First-principles data

According to r2SCAN+rVV10, In₂GeTe (space group #122) (temperature: 300) has a lattice thermal conductivity along the most conductive direction at 300 K (BTE, r2SCAN) of 5.57 W/(m K), an isotopically pure average lattice thermal conductivity at 300 K (r2SCAN, BTE) of 5.39 W/(m K), a proportion of heat-carrying phonon scattering due to four-phonon interactions in an r2SCAN BTE calculation at 300 K of 23.1 %, a phonon mean-free-path at a normalised accumulated thermal conductivity of 0.5 at 300 K (Peierls–Boltzmann equation, r²SCAN) of 94.3 nm, a κph,a (300 K, r2SCAN BTE) of 5.57 W/(m K) and a lattice thermal conductivity along the b axis at 300 K (BTE, r2SCAN) of 5.57 W/(m K). At the r2SCAN level, Y3AlPo6 (space group Cmc21) (temperature: 300) shows a lattice thermal conductivity along the most conductive direction at 300 K (BTE, r2SCAN) of 1.19 W/(m K), an isotopically pure average lattice thermal conductivity at 300 K (r2SCAN, BTE) of 1.09 W/(m K), a proportion of heat-carrying phonon scattering due to four-phonon interactions in an r2SCAN BTE calculation at 300 K of 6.9 %, a phonon mean-free-path at a normalised accumulated thermal conductivity of 0.5 at 300 K (Peierls–Boltzmann equation, r²SCAN) of 39.0 nm, a κph,a (300 K, r2SCAN BTE) of 1.19 W/(m K) and a lattice thermal conductivity along the b axis at 300 K (BTE, r2SCAN) of 0.91 W/(m K). According to r2SCAN+rVV10, Ag₃AuSb₄Te₄ (space group #7) (temperature: 300) has a lattice thermal conductivity along the most conductive direction at 300 K (BTE, r2SCAN) of 1.59 W/(m K), an isotopically pure average lattice thermal conductivity at 300 K (r2SCAN, BTE) of 1.26 W/(m K), a proportion of heat-carrying phonon scattering due to four-phonon interactions in an r2SCAN BTE calculation at 300 K of 13.3 %, a phonon mean-free-path at a normalised accumulated thermal conductivity of 0.5 at 300 K (Peierls–Boltzmann equation, r²SCAN) of 37.9 nm, a κph,a (300 K, r2SCAN BTE) of 1.41 W/(m K) and a lattice thermal conductivity along the b axis at 300 K (BTE, r2SCAN) of 0.78 W/(m K). According to r2SCAN+rVV10, K₂Na₂InAl₃Bi₄Sb₁₂ (space group #6) (temperature: 300) has a lattice thermal conductivity along the most conductive direction at 300 K (BTE, r2SCAN) of 1.71 W/(m K), an isotopically pure average lattice thermal conductivity at 300 K (r2SCAN, BTE) of 0.87 W/(m K), a proportion of heat-carrying phonon scattering due to four-phonon interactions in an r2SCAN BTE calculation at 300 K of 14.5 %, a phonon mean-free-path at a normalised accumulated thermal conductivity of 0.5 at 300 K (Peierls–Boltzmann equation, r²SCAN) of 15.5 nm, a κph,a (300 K, r2SCAN BTE) of 0.44 W/(m K) and a lattice thermal conductivity along the b axis at 300 K (BTE, r2SCAN) of 1.71 W/(m K). According to r2SCAN+rVV10, MgSb₂Te₄ (space group #166) has a lattice thermal conductivity along the most conductive direction at 300 K (BTE, r2SCAN) of 2.02 W/(m K). At the r2SCAN+rVV10 level, Cs₄Zn₂SnGeTe₈ (space group #9) (temperature: 300) shows a lattice thermal conductivity along the most conductive direction at 300 K (BTE, r2SCAN) of 0.32 W/(m K), an isotopically pure average lattice thermal conductivity at 300 K (r2SCAN, BTE) of 0.27 W/(m K), a proportion of heat-carrying phonon scattering due to four-phonon interactions in an r2SCAN BTE calculation at 300 K of 20.1 %, a phonon mean-free-path at a normalised accumulated thermal conductivity of 0.5 at 300 K (Peierls–Boltzmann equation, r²SCAN) of 12.3 nm, a κph,a (300 K, r2SCAN BTE) of 0.31 W/(m K) and a lattice thermal conductivity along the b axis at 300 K (BTE, r2SCAN) of 0.32 W/(m K). At the r2SCAN level, Li₂MgS₂ (space group #164) (temperature: 300, grain: 20) shows a lattice thermal conductivity along the most conductive direction at 300 K (BTE, r2SCAN) of 6.40 W/(m K), an isotopically pure average lattice thermal conductivity at 300 K (r2SCAN, BTE) of 6.47 W/(m K), a proportion of heat-carrying phonon scattering due to four-phonon interactions in an r2SCAN BTE calculation at 300 K of 12.8 %, a phonon mean-free-path at a normalised accumulated thermal conductivity of 0.5 at 300 K (Peierls–Boltzmann equation, r²SCAN) of 14.4 nm, a κph,a (300 K, r2SCAN BTE) of 6.26 W/(m K) and a lattice thermal conductivity along the b axis at 300 K (BTE, r2SCAN) of 6.26 W/(m K). At the r2SCAN+rVV10 level, InTe (space group R3m) (temperature: 300) shows a lattice thermal conductivity along the most conductive direction at 300 K (BTE, r2SCAN) of 7.40 W/(m K), an isotopically pure average lattice thermal conductivity at 300 K (r2SCAN, BTE) of 5.39 W/(m K), a proportion of heat-carrying phonon scattering due to four-phonon interactions in an r2SCAN BTE calculation at 300 K of 19.0 %, a phonon mean-free-path at a normalised accumulated thermal conductivity of 0.5 at 300 K (Peierls–Boltzmann equation, r²SCAN) of 90.5 nm, a κph,a (300 K, r2SCAN BTE) of 7.40 W/(m K) and a lattice thermal conductivity along the b axis at 300 K (BTE, r2SCAN) of 7.40 W/(m K). In experiments on InTe (I4/mcm), the thermal conductivity is 0.5 W/(m K) (300 K, lattice part, approximate). According to r2SCAN, MgGa2GeN4 (space group Pmn21) (temperature: 300, grain: 20) has a lattice thermal conductivity along the most conductive direction at 300 K (BTE, r2SCAN) of 97.84 W/(m K), an isotopically pure average lattice thermal conductivity at 300 K (r2SCAN, BTE) of 100.39 W/(m K), a proportion of heat-carrying phonon scattering due to four-phonon interactions in an r2SCAN BTE calculation at 300 K of 2.5 %, a phonon mean-free-path at a normalised accumulated thermal conductivity of 0.5 at 300 K (Peierls–Boltzmann equation, r²SCAN) of 470.7 nm, a κph,a (300 K, r2SCAN BTE) of 92.05 W/(m K) and a lattice thermal conductivity along the b axis at 300 K (BTE, r2SCAN) of 90.03 W/(m K). At the r2SCAN level, TiSn3O8 (space group Cmmm) (temperature: 300) shows a lattice thermal conductivity along the most conductive direction at 300 K (BTE, r2SCAN) of 26.94 W/(m K), an isotopically pure average lattice thermal conductivity at 300 K (r2SCAN, BTE) of 23.17 W/(m K), a proportion of heat-carrying phonon scattering due to four-phonon interactions in an r2SCAN BTE calculation at 300 K of 4.0 %, a phonon mean-free-path at a normalised accumulated thermal conductivity of 0.5 at 300 K (Peierls–Boltzmann equation, r²SCAN) of 57.8 nm, a κph,a (300 K, r2SCAN BTE) of 18.65 W/(m K) and a lattice thermal conductivity along the b axis at 300 K (BTE, r2SCAN) of 22.07 W/(m K). At the r2SCAN level, Tl₂GaTi(AsO₄)₃ (space group #198) shows a lattice thermal conductivity along the most conductive direction at 300 K (BTE, r2SCAN) of 1.15 W/(m K). According to r2SCAN, Y₄O₄S₃ (space group #38) (temperature: 300) has a lattice thermal conductivity along the most conductive direction at 300 K (BTE, r2SCAN) of 9.58 W/(m K), an isotopically pure average lattice thermal conductivity at 300 K (r2SCAN, BTE) of 7.05 W/(m K), a proportion of heat-carrying phonon scattering due to four-phonon interactions in an r2SCAN BTE calculation at 300 K of 5.0 %, a phonon mean-free-path at a normalised accumulated thermal conductivity of 0.5 at 300 K (Peierls–Boltzmann equation, r²SCAN) of 21.6 nm, a κph,a (300 K, r2SCAN BTE) of 7.67 W/(m K) and a lattice thermal conductivity along the b axis at 300 K (BTE, r2SCAN) of 9.58 W/(m K). At the r2SCAN+rVV10 level, δ-germanium(IV) sulfide shows a lattice thermal conductivity along the most conductive direction at 300 K (BTE, r2SCAN) of 2.28 W/(m K). At the r2SCAN level, KLuMg₄S₆ (space group #166) (temperature: 300) shows a lattice thermal conductivity along the most conductive direction at 300 K (BTE, r2SCAN) of 11.23 W/(m K), an isotopically pure average lattice thermal conductivity at 300 K (r2SCAN, BTE) of 8.40 W/(m K), a proportion of heat-carrying phonon scattering due to four-phonon interactions in an r2SCAN BTE calculation at 300 K of 10.5 %, a phonon mean-free-path at a normalised accumulated thermal conductivity of 0.5 at 300 K (Peierls–Boltzmann equation, r²SCAN) of 27.8 nm, a κph,a (300 K, r2SCAN BTE) of 11.23 W/(m K) and a lattice thermal conductivity along the b axis at 300 K (BTE, r2SCAN) of 11.23 W/(m K). At the r2SCAN level, Mg4ZrN4 (space group P-1) shows a lattice thermal conductivity along the most conductive direction at 300 K (BTE, r2SCAN) of 8.08 W/(m K). At the r2SCAN level, YDS (space group #227) (temperature: 300) shows a lattice thermal conductivity along the most conductive direction at 300 K (BTE, r2SCAN) of 7.80 W/(m K), an isotopically pure average lattice thermal conductivity at 300 K (r2SCAN, BTE) of 7.82 W/(m K), a proportion of heat-carrying phonon scattering due to four-phonon interactions in an r2SCAN BTE calculation at 300 K of 9.3 %, a phonon mean-free-path at a normalised accumulated thermal conductivity of 0.5 at 300 K (Peierls–Boltzmann equation, r²SCAN) of 37.4 nm, a κph,a (300 K, r2SCAN BTE) of 7.80 W/(m K) and a lattice thermal conductivity along the b axis at 300 K (BTE, r2SCAN) of 7.80 W/(m K). In experiments on Y2Si2O7 (C2/m), the thermal conductivity is 6.3 W/(m K) (polycrystal, 295 K, steady-state thermoreflectance). At the r2SCAN level, MgSc2O4 (space group Fd-3m) shows a lattice thermal conductivity along the most conductive direction at 300 K (BTE, r2SCAN) of 23.13 W/(m K) and a lattice heat conductivity over linear thermal expansivity (λ_lat/α) at 300 K with the r2SCAN functional of 3.42 MW/m. At the r2SCAN+rVV10 level, Bi2SeS2 (space group R-3m) (temperature: 300) shows a lattice thermal conductivity along the most conductive direction at 300 K (BTE, r2SCAN) of 3.18 W/(m K), an isotopically pure average lattice thermal conductivity at 300 K (r2SCAN, BTE) of 2.42 W/(m K), a proportion of heat-carrying phonon scattering due to four-phonon interactions in an r2SCAN BTE calculation at 300 K of 8.8 %, a phonon mean-free-path at a normalised accumulated thermal conductivity of 0.5 at 300 K (Peierls–Boltzmann equation, r²SCAN) of 30.8 nm, a κph,a (300 K, r2SCAN BTE) of 3.18 W/(m K) and a lattice thermal conductivity along the b axis at 300 K (BTE, r2SCAN) of 3.18 W/(m K). Measurements on Bi2SeS2 (Pnma) find a thermal conductivity of 0.87 W/(m K) (polycrystal, 99% dense, 295 K, less the electrons' part, laser flash). According to r2SCAN, ZnInAlAs₂Se (space group #8) (temperature: 300) has a lattice thermal conductivity along the most conductive direction at 300 K (BTE, r2SCAN) of 11.86 W/(m K), an isotopically pure average lattice thermal conductivity at 300 K (r2SCAN, BTE) of 10.95 W/(m K), a proportion of heat-carrying phonon scattering due to four-phonon interactions in an r2SCAN BTE calculation at 300 K of 9.7 %, a phonon mean-free-path at a normalised accumulated thermal conductivity of 0.5 at 300 K (Peierls–Boltzmann equation, r²SCAN) of 195.9 nm, a κph,a (300 K, r2SCAN BTE) of 11.52 W/(m K) and a lattice thermal conductivity along the b axis at 300 K (BTE, r2SCAN) of 11.86 W/(m K). According to r2SCAN, SnSe2 (space group Fd-3m) (temperature: 300) has a lattice thermal conductivity along the most conductive direction at 300 K (BTE, r2SCAN) of 3.68 W/(m K), an isotopically pure average lattice thermal conductivity at 300 K (r2SCAN, BTE) of 3.75 W/(m K), a proportion of heat-carrying phonon scattering due to four-phonon interactions in an r2SCAN BTE calculation at 300 K of 4.0 %, a phonon mean-free-path at a normalised accumulated thermal conductivity of 0.5 at 300 K (Peierls–Boltzmann equation, r²SCAN) of 63.4 nm, a κph,a (300 K, r2SCAN BTE) of 3.68 W/(m K) and a lattice thermal conductivity along the b axis at 300 K (BTE, r2SCAN) of 3.68 W/(m K). Measurements on SnSe2 (P-3m1) find a thermal conductivity of 6.9 W/(m K) (single crystal, in the basal plane, 300 K, laser flash). According to r2SCAN, HfTa₃O₆ (space group #148) (temperature: 300) has a lattice thermal conductivity along the most conductive direction at 300 K (BTE, r2SCAN) of 14.34 W/(m K), an isotopically pure average lattice thermal conductivity at 300 K (r2SCAN, BTE) of 12.91 W/(m K), a proportion of heat-carrying phonon scattering due to four-phonon interactions in an r2SCAN BTE calculation at 300 K of 2.4 %, a phonon mean-free-path at a normalised accumulated thermal conductivity of 0.5 at 300 K (Peierls–Boltzmann equation, r²SCAN) of 151.2 nm, a κph,a (300 K, r2SCAN BTE) of 12.17 W/(m K) and a lattice thermal conductivity along the b axis at 300 K (BTE, r2SCAN) of 12.17 W/(m K). At the r2SCAN level, TmBO3 (space group C2/c) (temperature: 300) shows a lattice thermal conductivity along the most conductive direction at 300 K (BTE, r2SCAN) of 6.36 W/(m K), an isotopically pure average lattice thermal conductivity at 300 K (r2SCAN, BTE) of 5.28 W/(m K), a proportion of heat-carrying phonon scattering due to four-phonon interactions in an r2SCAN BTE calculation at 300 K of 5.7 %, a phonon mean-free-path at a normalised accumulated thermal conductivity of 0.5 at 300 K (Peierls–Boltzmann equation, r²SCAN) of 89.2 nm, a κph,a (300 K, r2SCAN BTE) of 4.80 W/(m K) and a lattice thermal conductivity along the b axis at 300 K (BTE, r2SCAN) of 4.63 W/(m K). At the r2SCAN level, Li₃Be₃As₂P (space group #129) (temperature: 300) shows a lattice thermal conductivity along the most conductive direction at 300 K (BTE, r2SCAN) of 8.71 W/(m K), an isotopically pure average lattice thermal conductivity at 300 K (r2SCAN, BTE) of 6.56 W/(m K), a proportion of heat-carrying phonon scattering due to four-phonon interactions in an r2SCAN BTE calculation at 300 K of 9.0 %, a phonon mean-free-path at a normalised accumulated thermal conductivity of 0.5 at 300 K (Peierls–Boltzmann equation, r²SCAN) of 14.6 nm, a κph,a (300 K, r2SCAN BTE) of 8.71 W/(m K) and a lattice thermal conductivity along the b axis at 300 K (BTE, r2SCAN) of 8.71 W/(m K). According to r2SCAN, SrCaCo₂N₂ (space group #47) (temperature: 300) (remark: without scattering by spins) has a lattice thermal conductivity along the most conductive direction at 300 K (BTE, r2SCAN) of 67.33 W/(m K), an isotopically pure average lattice thermal conductivity at 300 K (r2SCAN, BTE) of 30.37 W/(m K), a κph,a (300 K, r2SCAN BTE) of 10.05 W/(m K), a lattice thermal conductivity along the b axis at 300 K (BTE, r2SCAN) of 12.03 W/(m K) and a c-axis phonon thermal conductivity κph at T = 300 K (Boltzmann transport equation, r²SCAN meta-GGA) of 67.33 W/(m K). According to r2SCAN+rVV10, α-germanium monosulfide has a lattice thermal conductivity along the most conductive direction at 300 K (BTE, r2SCAN) of 11.04 W/(m K). According to r2SCAN, ordered Ga₀.₇₅Al₁.₂₅O₃ (space group #8) (temperature: 300) has a lattice thermal conductivity along the most conductive direction at 300 K (BTE, r2SCAN) of 33.47 W/(m K), an isotopically pure average lattice thermal conductivity at 300 K (r2SCAN, BTE) of 22.12 W/(m K), a proportion of heat-carrying phonon scattering due to four-phonon interactions in an r2SCAN BTE calculation at 300 K of 2.7 %, a phonon mean-free-path at a normalised accumulated thermal conductivity of 0.5 at 300 K (Peierls–Boltzmann equation, r²SCAN) of 69.9 nm, a κph,a (300 K, r2SCAN BTE) of 15.31 W/(m K) and a lattice thermal conductivity along the b axis at 300 K (BTE, r2SCAN) of 33.47 W/(m K). According to r2SCAN+rVV10, Cs₂Tl₂PdSn₂Te₉ (space group #127) has a lattice thermal conductivity along the most conductive direction at 300 K (BTE, r2SCAN) of 0.36 W/(m K). According to r2SCAN, ZnAl₄ON₄ (space group #186) has a lattice thermal conductivity along the most conductive direction at 300 K (BTE, r2SCAN) of 85.08 W/(m K). According to r2SCAN, La₄Ti₃O₁₂ (space group #148) has a lattice thermal conductivity along the most conductive direction at 300 K (BTE, r2SCAN) of 2.88 W/(m K) and a lattice heat conductivity over linear thermal expansivity (λ_lat/α) at 300 K with the r2SCAN functional of 0.27 MW/m. According to r2SCAN, CaAl2C2 (space group P-3m1) (temperature: 300) has a lattice thermal conductivity along the most conductive direction at 300 K (BTE, r2SCAN) of 33.94 W/(m K), an isotopically pure average lattice thermal conductivity at 300 K (r2SCAN, BTE) of 29.89 W/(m K), a proportion of heat-carrying phonon scattering due to four-phonon interactions in an r2SCAN BTE calculation at 300 K of 3.3 %, a phonon mean-free-path at a normalised accumulated thermal conductivity of 0.5 at 300 K (Peierls–Boltzmann equation, r²SCAN) of 67.2 nm, a κph,a (300 K, r2SCAN BTE) of 33.94 W/(m K) and a lattice thermal conductivity along the b axis at 300 K (BTE, r2SCAN) of 33.94 W/(m K). At the r2SCAN+rVV10 level, RaBa₂SrCe₃ThAs₈ (space group #12) (temperature: 300) shows a lattice thermal conductivity along the most conductive direction at 300 K (BTE, r2SCAN) of 4.83 W/(m K), an isotopically pure average lattice thermal conductivity at 300 K (r2SCAN, BTE) of 4.40 W/(m K), a proportion of heat-carrying phonon scattering due to four-phonon interactions in an r2SCAN BTE calculation at 300 K of 6.3 %, a phonon mean-free-path at a normalised accumulated thermal conductivity of 0.5 at 300 K (Peierls–Boltzmann equation, r²SCAN) of 39.7 nm, a κph,a (300 K, r2SCAN BTE) of 4.37 W/(m K) and a lattice thermal conductivity along the b axis at 300 K (BTE, r2SCAN) of 4.26 W/(m K). According to r2SCAN, SrWMoO₇ (space group #14) (temperature: 300) has a lattice thermal conductivity along the most conductive direction at 300 K (BTE, r2SCAN) of 0.89 W/(m K), an isotopically pure average lattice thermal conductivity at 300 K (r2SCAN, BTE) of 0.76 W/(m K), a proportion of heat-carrying phonon scattering due to four-phonon interactions in an r2SCAN BTE calculation at 300 K of 32.3 %, a phonon mean-free-path at a normalised accumulated thermal conductivity of 0.5 at 300 K (Peierls–Boltzmann equation, r²SCAN) of 3.2 nm, a κph,a (300 K, r2SCAN BTE) of 0.87 W/(m K) and a lattice thermal conductivity along the b axis at 300 K (BTE, r2SCAN) of 0.66 W/(m K).